* C6H20Cl2N4O4S (No. 15): r2SCAN+rVV10 CBM effective mass 2.10 mₑ
* Ag (No. 191): r²SCAN ρ 10.1 g cm⁻³; vs experimental value: Ag (Fm-3m): density 10.5 g/cm³ (pure)
* In3PuSc2Te6 (No. 12): r2SCAN+rVV10 unsigned on-site spin magnetic moment (Pu, w/ SOC) 4.85 Bohr magnetons
* FeI4Li (No. 112): r2SCAN+U+rVV10 unsigned on-site spin magnetic moment (Fe, w/ SOC) 3.82 Bohr magnetons
* Sr(VO)2(PO4)2·4H2O (Cc): r2SCAN+U V/N 9.5 Å³/atom; vs experimental value: volume 9.52 Å³/atom (diffraction)
* Pd2Ag3 (P21/m): r²SCAN interband contribution to ε2 at 3 eV 8.9, interband contribution to ε2 at 5 eV 4.3
* Al3CuY4 (No. 123): r²SCAN C11 104 GPa, C12 38.7 GPa, C13 58.8 GPa, C33 88.4 GPa, C44 59.1 GPa, C66 58.5 GPa
* Sc2PTe (R3m): r²SCAN 400–700 nm absorption cross section per volume of a sphere in water in the small-particle limit 12 μm²/μm³, 700–1350 nm absorption cross section per volume of a sphere in water in the small-particle limit 4.1 μm²/μm³